With DFT-HSE06, we obtain for a (101̄1) slab of TiO₂ (P3₂21, no. 154) (t_film = 7.8 Å) an E_vac − E_CBM of 3.9 eV. When TiO2 (phase not stated) is measured, the electron affinity is 3.9 eV.
With LDA (VWN), we obtain for MnCu₅ (P2/m, no. 10) a density of states within about 0.2 eV of the Fermi energy of 0.482 states/eV per atom, a spin polarization near EF of -33.57 % and a largest atomic spin magnetic moment of 3.233 Bohr magnetons.
With PET-MAD-S 1.6 (machine-learned potential), we obtain for Cd₂HgS₂Te (P3m1, no. 156) (remark: without LO-TO splitting) a maximum zone-center phonon frequency (no LO-TO splitting) of 279 cm-1.
With MACE-MPA-0 (machine-learned potential), we obtain for N substituting for O (next to 2 Cd and 4 Mg) in Mg2CdZnO4 (P4/mmm) (1 in 16) a substitutional energy of 4.5 eV.
Calculations on a neutral S vacancy (site 1 of 3) in a sheet of Ga8Se5S3 (32-atom cell) with PBEsol+D3(BJ) yield an E_vac − E_CBM of 4.9 eV.
With DFT-r2SCAN, we obtain for GeSi₃ (Pmn2₁, no. 31) a V/N of 21 Å^3/atom.
With r²SCAN+D3(BJ), we obtain for In₂SeS (P6₃mc, no. 186) an electron effective mass of 0.15 m_0.
With DFT-PBEsol, we obtain for rock-salt NaBr a lattice parameter a of 5.923 Å, a mass per unit volume of 3.290 g/cm³, a ⟨dNN⟩ of 2.961 Å and a minimum distance between any two atoms of 2.961 Å. Experiment gives it a = 5.97 Å (298 K) and a density of 3.203 g/cm³ (rock salt, 298 K, X-ray density).
Calculations on a Sn dopant on a vanadium site in Na₃VO₄ (I4̄2m, no. 121) ((001)-oriented, in-plane biaxial strain of +2.4%, 1 of 4 sites doped) with DFT-r2SCAN yield a calculated maximum bandgap in the neighbourhood of the Fermi energy of 3.890 eV and a calculated ε(lowest unoccupied) − ε(highest occupied) of 0.000 eV.
Calculations on LiScO₂ (P4₁2₁2, no. 92) with DFT (LDA) (remark: doubtful: it includes the strain energy of another functional's geometry) yield an E_f of -3.1 eV per atom.
With DFT-PBE, we obtain for a (111) slab of L12 NbRu₃ (t_film = 4.5 Å) an E_surf of 2.2 J m⁻².
With DFT (LDA), we obtain for a (112̄0) slab of InGaAsSb (R3m, no. 160) (t_film = 6.4 Å) an E_surf of 0.5 J m⁻².
With PW91, we obtain for the (0001) surface of α-Al2O3 (R-3c) (6.6 Å film) (remark: doubtful: it includes the strain energy of another functional's geometry) an E_surf of 1.5 J m⁻². Measurements on Al2O3 (R-3c) find a mean surface energy of 1 J/m² (from equilibrium with liquid nickel, sessile drop).
With DFT-PBEsol, we obtain for SiGe₃O₈ (C2, no. 5) (remark: doubtful: it includes the strain energy of another functional's geometry) a mixing energy relative to SiO₂ and GeO₂ in the P41212 structure of 6.906 meV atom⁻¹.
With DFT-PBE, we obtain for a (110) slab of MnFe (P4/mmm, no. 123) (t_film = 8.6 Å) (remark: doubtful) a density of states within about 0.2 eV of the Fermi energy of 1.823 states/eV per atom.
Calculations on a Zn dopant on an Al site (site 2 of 3) in Al₃GaO₆ (R3, no. 146) (1 of 12 replaced) with PET-OMat-S (machine-learned potential) yield a substitutional energy of 5.3 eV.
With DFT-PBE, we obtain for CrB₄ (Immm, no. 71) a density of states within about 0.2 eV of the Fermi energy of 0.102 states/eV per atom.
With PBE+D3(BJ), we obtain for chalcopyrite LiInTe₂ a c44 of 17.58 GPa, a Poisson's ratio (Voigt–Reuss–Hill average) of 0.316, a speed of sound (longitudinal, polycrystalline) of 3.079 km s⁻¹, a polycrystalline shear wave velocity of 1.598 km s⁻¹ and an elastic-constant Debye temperature TD of 167.8 K.
With DFT-PBEsol, we obtain for a (110)-oriented slab of GaAlN₂ (approximately 10 Å thick, {100} in cubic notation, with yttrium replacing the outermost aluminum) a ⟨dNN⟩ of 2.043 Å, a vertical height h between the lowest and highest atoms of 10.33 Å and a nearest-neighbour separation between a substitutional atom and the host film of 2.136 Å.
With r²SCAN+SOC, we obtain for a neutral vacancy on the W sublattice (next to 6 Ge and 4 Si) in W₄Ge₃Si₅ (Amm2, no. 38) (24-site supercell, all Δμ = 0 relative to the elemental phases) (remark: doubtful: it includes the strain energy of another functional's geometry) an energy of formation of 2.6 eV.
Calculations on a (100) slab of W₂MoGe₂Si₄ (Fmm2, no. 42) (t_film = 6.9 Å) with DFT-r2SCAN yield a ⟨dNN⟩ of 2.541 Å, a z_max − z_min of the slab's atomic positions of 4.964 Å and a minimum distance between any two atoms of 2.498 Å.
With DFT-PBE, we obtain for a (010) slab of Ti₃WCN (Imm2, no. 44) (t_film = 6.4 Å) an E_surf of 2.0 J m⁻².
Calculations on a (112̄0) slab of InAu₂Bi (P6̄m2, no. 187) (t_film = 8.8 Å) with PET-MAD-S 1.6 (machine-learned potential) yield an E_surf of 0.6 J m⁻².
With MACE-MPA-0 (machine-learned potential), we obtain for a (100) slab of In₄GaSb₅ (I4̄m2, no. 119) (t_film = 4.6 Å) an E_surf of 0.3 J m⁻².
With LAK, we obtain for a (101̄0) slab of trigonal Li₂ZrF₆ (t_film = 8.6 Å) (remark: doubtful: it includes the strain energy of another functional's geometry) an E_surf of 0.4 J m⁻².
With HSE06@PBE, we obtain for CsRb₂Ga₉ (I4̄m2, no. 119) (remark: doubtful: the k-points may have missed a band edge, or a crossing of bands) a calculated bandgap energy of 0.4 eV.
Calculations on WMoO6 (Pmn21) with DFT-PBE yield an electron effective mass of 0.82 m_0.
Calculations on a (001) slab of BaSi (Cmcm, no. 63) (t_film = 8.2 Å) with DFT-PBEsol yield a density of states within about 0.2 eV of the Fermi energy of 0.887 states/eV per atom.
With WC, we obtain for SrCa₂PbO (P4/mmm, no. 123) a largest normal-mode wavenumber at the simulation cell's Brillouin-zone center of 316.8 cm-1.
With DFT-PBEsol, we obtain for a vanadium dopant on a Nb site (site 5 of 7) in TaNb₇N₈ (Pmm2, no. 25) (doped with 7.14% vanadium) a density of states within about 0.4 eV of the Fermi energy of 0.220 states/eV per atom.
Calculations on a (010) slab of TiVSi₄ (P2₁/m, no. 11) (t_film = 3.6 Å) with DFT-PBE yield a ⟨dNN⟩ of 2.441 Å, a z_max − z_min of the slab's atomic positions of 2.080 Å and a minimum distance between any two atoms of 2.374 Å.
With DFT-PBE, we obtain for a neutral vacancy on the Nb sublattice (site 2 of 2) in LaYNb₂O₈ (C2, no. 5) (24-atom supercell) a total spin magnetic moment of the cell of 5 Bohr magnetons and a largest atomic spin magnetic moment of 1.108 Bohr magnetons.